HSE06 predicts that RbYbSe2 (P63/mmc) (remark: 4f levels left out) has a theoretical band gap of 2.89 eV. PBEsol+D3 predicts that Rb₂GeClBr₅ (I4mm) (ε_biax = +1.6% in the (001) plane) has a theoretical band gap of 1.07 eV. PBEsol+DMFT gives TiWAl₁₀ (P312) (ε_biax = +0.5% in the (0001) plane) a largest lasting moment of a d shell in the paramagnet of 0.407 μB, a largest instantaneous moment of a d shell of 1.696 μB and a mass enhancement of the quasiparticles of 1.171. LDA predicts that CaHfPb2O6 (F-43m) has a theoretical band gap of 2.69 eV. r2SCAN gives Ge₅S₇ (C2/m) a density of 3.846 g/cm³, a mean distance to the nearest neighbour of 2.413 Å, a lattice constant a of 12.27 Å, a lattice constant b of 3.543 Å, a lattice constant c of 11.93 Å and a β of the conventional cell of 101.9 °. r2SCAN+rVV10 predicts that SrHfPb₂O₆ (F-43m) (constrained to the CaHfPb₂O₆ lattice) has a theoretical band gap of 3.30 eV. LDA gives Pd₅AuCd₂ (I4/mmm) a theoretical band gap of 0.00 eV. r2SCAN+SOC gives hcp nickel (sheared by +0.75% between the [0001] and [1-100] axes) a net moment of 0.70 μB/atom. Experimentally, unstrained Ni (Fm-3m) has a saturation moment per atom of 0.6 μB (bulk). AM05 predicts that FePtB₂ (Amm2) has a density of states within about 0.2 eV of the Fermi level of 0.476 states/eV per atom, a mean Fermi velocity of 3.072 10⁵ m/s, a spin polarisation near the Fermi level of -21.79 % and a largest spin moment on one atom of 1.133 μB. r2SCANh gives ScSiSe3 (R-3) a theoretical band gap of 2.10 eV. PBEsol+DMFT gives Y₂Ru₃Li (R-3m) a largest lasting moment of a d shell in the paramagnet of 0.247 μB, a largest instantaneous moment of a d shell of 1.553 μB and a mass enhancement of the quasiparticles of 1.269. r2SCAN predicts that Li₂WF₆ (P312) has a volume of 10.8 Å³/atom. BEEF-vdW predicts that ZrTi₂S (Cmcm) has an energy of formation of -0.87 eV/atom. TASK predicts that lutetium tantalate (LuTaO₄) (Cmc2₁) has a hole mass (harmonic mean over directions) of 1.786 m_e. r2SCAN+D4 gives C₂₄H₁₂B₂N₄S₄ (P-1) (at a pressure of 1.5 GPa) a volume of 11.1 Å³/atom. Experiment gives C24H12B2N4S4 (P-1) at ambient pressure a volume of 12.65 Å³/atom (173 K, diffraction). BEEF-vdW predicts that Nb₂TiTa₅ (Imm2) has a density of states within about 0.2 eV of the Fermi level of 1.428 states/eV per atom.